Simulation summary

| compound | symmetry | theory | calculated band gap [eV] | measured |
|---|---|---|---|---|
| Be2O4Si | #122 | HSE06 | 8.1 | Be2O4Si (R-3): band gap = 8.5 eV (single crystal, 300 K, estimate from VUV reflection and luminescence excitation spectra) |
| O6Sb2Zn | #162 | HSE06 | 3.5 | O6Sb2Zn (P42/mnm): band gap = 3.31 eV (single crystal, 295 K, UV-vis absorption edge) |
| lithium mercury molybdenum oxide LiHgMoO4 | #2 | PBEsol | 2.5 | - |
| Rb2NiP2 | Pmma | HSE06 | 1.7 | - |